r²SCAN predicts that a neutral Cu-site vacancy (V_Cu) in a sheet of Cu2SnCl6 (simulation box of 36 atoms) has a computed widest gap near the Fermi level of 1.108 eV and a computed gap between filled and empty levels of 0.000 eV.

r2SCAN+SOC gives Li4OsH6 (R-3c, no. 167) a computed widest gap near the Fermi level of 2.858 eV and a computed gap between filled and empty levels of 2.858 eV.

r2SCAN+rVV10 gives a nanosheet of SnTeS4 a computed widest gap near the Fermi level of 1.023 eV and a computed gap between filled and empty levels of 1.023 eV.

PBEsol gives a neutral Sc-on-Y antisite defect (Sc_Y) in Y2Sc3InN6 (P2/m, no. 10) (simulation box of 24 atoms) a computed widest gap near the Fermi level of 0.507 eV and a computed gap between filled and empty levels of 0.507 eV.

MN15 predicts that Pb substituting for Ag in CaAg2C2O6 (R-3) (1 in 8) (remark: doubtful: a hybrid seldom loses a moment, so this one has probably kept a false state from its start) has a computed widest gap near the Fermi level of 2.767 eV, a computed gap between filled and empty levels of 0.000 eV, a net spin moment of the cell of 0.000 μB and a largest spin moment on one atom of 0.000 μB.

TASK gives MgCd4HgS6 (Cm) a computed widest gap near the Fermi level of 2.421 eV and a computed gap between filled and empty levels of 2.421 eV.

r2SCAN+rVV10 gives B-site Cd (Cd_B) in zinc blende BP (1 out of 27) a computed widest gap near the Fermi level of 0.759 eV and a computed gap between filled and empty levels of 0.000 eV. Experimentally, undoped BP (F-43m) has a band gap of 2.1 eV.

HSE06 gives a neutral Zn-site vacancy (V_Zn) in Cu2ZnSiSe2Te2 (Fmm2, no. 42) (simulation box of 32 atoms) a computed widest gap near the Fermi level of 0.809 eV and a computed gap between filled and empty levels of 0.000 eV.

PBEsol predicts that Rb incorporated on the K sublattice (site 1 of 2) in GeK₂Se₃ (P1̄, triclinic) (1 in every 12 substituted) has a computed widest gap near the Fermi level of 1.666 eV and a computed gap between filled and empty levels of 1.666 eV.

HSE06 gives YAgSnTe3 (P21/m, no. 11) a computed widest gap near the Fermi level of 1.370 eV and a computed gap between filled and empty levels of 1.370 eV.

r2SCAN+D4 predicts that InGa3Te4 (P63mc, no. 186) has a computed widest gap near the Fermi level of 0.638 eV and a computed gap between filled and empty levels of 0.638 eV.

r2SCANh predicts that LiH3NI (P21) has a computed widest gap near the Fermi level of 5.321 eV and a computed gap between filled and empty levels of 5.321 eV.

r²SCAN gives Y-site Ti (Ti_Y) (site 1 of 2) in Y3Sc4N7 (R-3m, no. 166) (1 out of 9) a computed widest gap near the Fermi level of 0.316 eV and a computed gap between filled and empty levels of 0.000 eV.

HSE06 predicts that Ag-site Li (Li_Ag) in 3R-AgInO2 (1 out of 7) has a computed widest gap near the Fermi level of 1.834 eV and a computed gap between filled and empty levels of 1.834 eV. In experiments on undoped AgInO2 (3-layer polytype, R-3m), the band gap is 2.05 eV (powder, diffuse reflectance).

M08-SO predicts that a neutral Ta-site vacancy (V_Ta) in Mg2FeTaO6 (R3, no. 146) (simulation box of 40 atoms) (remark: not the ground state; doubtful) has a computed widest gap near the Fermi level of 2.214 eV.

M05-2X gives a neutral vanadium-on-La antisite defect in La2ZnVO6 (R-3, no. 148) (simulation box of 30 atoms) (remark: doubtful) a computed widest gap near the Fermi level of 7.051 eV and a computed gap between filled and empty levels of 7.051 eV.

GFN1-xTB (tight binding) gives WSSe (Pnnm, no. 58) (remark: doubtful: it relaxed to a cell whose proportions differ from the given one's by over 8%) a computed widest gap near the Fermi level of 1.543 eV and a computed gap between filled and empty levels of 1.543 eV. Experiment gives WSSe (P3m1) an optical gap of 1.84 eV (film, 1 layer, photoluminescence band centre).

HSE06 predicts that P-site Sb (Sb_P) (site 3 of 4) in In3P2As (Pm, no. 6) (6.25% Sb substitution) has a computed widest gap near the Fermi level of 0.953 eV and a computed gap between filled and empty levels of 0.953 eV.

PBEsol gives Cu-site Pb (Pb_Cu) in Cu2CdSiS4 (Pmn21, no. 31) (1 out of 8) a computed widest gap near the Fermi level of 1.126 eV and a computed gap between filled and empty levels of 0.000 eV. Measurements on undoped Cu2CdSiS4 (wurtz-stannite, Pmn21) find a band gap of 2.45 eV (300 K, indirect).

M05 gives Cu4Ga3AlSe8 (P1, no. 1) a computed widest gap near the Fermi level of 2.635 eV and a computed gap between filled and empty levels of 2.635 eV.

r2SCAN+D3(BJ) gives Ga-site Sn (Sn_Ga) (site 2 of 3) in Ag3Ga2AlSe6 (I-4, no. 82) (1 out of 4) (remark: doubtful: the moment doesn't fit the electron count, so bands are partly filled on this k-mesh) a computed widest gap near the Fermi level of 0.466 eV and a computed gap between filled and empty levels of 0.000 eV.

HSE06 predicts that Si-site Li (Li_Si) in SiO2 (P6322, no. 182) (1 out of 12) has a computed widest gap near the Fermi level of 4.447 eV, a computed gap between filled and empty levels of 1.077 eV, a net spin moment of the cell of 3 μB and a largest spin moment on one atom of 0.722 μB. When undoped SiO2 (quartz, P3121) is measured, the band gap is 9.0 eV (approximate).

HSE06 gives Sr-site Ag (Ag_Sr) in SrWO4 (C2/c, no. 15) (1 out of 4) a computed widest gap near the Fermi level of 3.870 eV, a computed gap between filled and empty levels of 1.412 eV, a net spin moment of the cell of 1 μB and a largest spin moment on one atom of 0.495 μB.

GW (G0W0@HSE06) predicts that Y substituting for Sc in 2H-ScCuO2 (P63/mmc) (1 in 8) has a computed widest gap near the Fermi level of 3.816 eV and a computed gap between filled and empty levels of 3.816 eV. In the lab, undoped ScCuO2 (phase not stated) shows an optical gap of 3.3 eV.